| formula | space group | case | theory | remark | result | measured |
|---|---|---|---|---|---|---|
| LiAlO2 | P41212 | neutral Al interstitial, 32-atom cell | DFT (PBEsol) | - | largest displacement magnitude among host-lattice atoms 1.823 Å | - |
| Pb₃La₅ | P6₃/mcm | - | DFT (PBEsol) | - | density of states N(E) averaged over approximately EF ± 0.4 eV 1.079 states/eV per atom | - |
| rhombohedral bismuth triiodide | - | isolated sheet, 2 layers | HSE06+D3(BJ) | - | calculated min. direct gap 3.156 eV | bulk BiI3 (R-3): smallest direct gap = 1.96 eV (single crystal, spectroscopic ellipsometry) |
| Ba₂OS | P3m1 | (112̄0) surface plane, 4.6 Å film | HSE06@PBE | - | EA 1.48 eV | - |
| nickel monosilicide | Pmmn | (010) surface plane, 13.1 Å film | r2SCAN meta-GGA | - | mean nearest-neighbour distance 2.308 Å; film thickness t from the outermost nuclear positions 11.40 Å; shortest nearest-neighbor distance 2.255 Å | - |
| HfSi₂O₆ | C2 | - | DFT (PBEsol) | - | electron band mass 0.54 m0 | - |
| CdZnS2 | P3m1 | - | Stillinger-Weber (force field) | - | V/N 22.2 Å³ per atom | - |
| Ni₂CoSi₆ | Immm | - | r²SCAN+rVV10 | - | V/N 12.6 Å³ per atom | - |
| molybdenum trioxide | P4/nmm | - | DFT (PBEsol) | - | V/N 14.0 Å³ per atom | MoO3 (Pnma): volume = 12.69 Å³/atom (diffraction) |
| Nb₂PdSe₃S₃ | - | isolated sheet | PW91 | doubtful | workfunction 5.24 eV | - |
| ordered Sc₀.₈Al₀.₂N | C2/m | - | PET-OMAD-S (machine-learned potential) | without LO-TO splitting | highest-frequency Γ mode without LO–TO splitting 663 cm⁻¹ | - |
| ordered Mg₀.₅Zn₀.₅O | P3m1 | (112̄0) surface plane, 6.5 Å film | DFT (PBE) | - | calculated VBM–CBM gap 2.39 eV | Mg0.5Zn0.5O (alloy): band gap = 4.5 eV (film, metastable solid solution) |
| CoNaK₂F₆ | F4̄3m | - | SevenNet-0 (machine-learned potential) | - | V/N 16.5 Å³ per atom | - |
| ZrTi3O8 | Cmmm | neutral Zr vacancy, 48-atom cell | r2SCAN meta-GGA | - | maximum site-projected spin moment 0.404 Bohr magnetons | - |
| SnTi₂N₃Br | P4/mmm | (110) surface plane, 4.3 Å film | PET-OMat-S (machine-learned potential) | - | surface energy σ -0.19 J/m^2 | - |
| PdCo | R3̄m | (101̄0) surface plane, 3.8 Å film | MEAM (force field) | - | surface energy σ 1.90 J/m^2 | - |
| AlCu | P63/mmc | Pd substituting for Cu, 1 in 18 | DFT (PBEsol) | - | substitution energy E_sub -1.55 eV | - |
| Al₄NiMo | I4/mmm | - | PW91 | doubtful | density of states N(E) averaged over approximately EF ± 0.4 eV 0.359 states/eV per atom | - |
| Sn₂Ag₅Zr | Pmm2 | Bi_{Sn} defect (site 1 of 2), 1 in 8 | DFT (PBEsol) | doubtful: it relaxed to a cell whose proportions differ from the given one's by over 8% | density of states N(E) averaged over approximately EF ± 0.4 eV 0.443 states/eV per atom | - |
| ordered Ge₂.₅Si₀.₅N₄ | Pm | Cuᵢ× defect, 28-atom cell, from the pure elements | MS2 | doubtful: it includes the strain energy of another functional's geometry | E_f 3.55 eV | - |
| Al₂AgNiRu | I4mm | In_{Ag} defect, 1 in 5 | DFT (PBEsol) | - | substitution energy E_sub -0.23 eV | - |
| In2GaP3 | Imm2 | neutral In-on-Ga antisite, 30-atom cell | r²SCAN+rVV10 | - | calculated widest DOS gap near the Fermi level EF 1.306 eV; calculated energy of the lowest unoccupied state relative to the highest occupied state 1.306 eV | - |
| zinc-blende aluminum arsenide | - | (110) surface plane, 10.0 Å film | MS2 | - | calculated VBM–CBM gap 1.04 eV | bulk AlAs (zincblende, F-43m): band gap = 2.15 eV (298 K) |
| ordered W₀.₅Mo₀.₅S₁.₅Te₀.₅ | P3m1 | Sb_{Te} defect, 1 in 4 | DFT (PBE) | doubtful: the moment doesn't fit the electron count, so bands are partly filled on this k-mesh | net spin magnetisation per cell 0.614 Bohr magnetons; maximum site-projected spin moment 0.092 Bohr magnetons | - |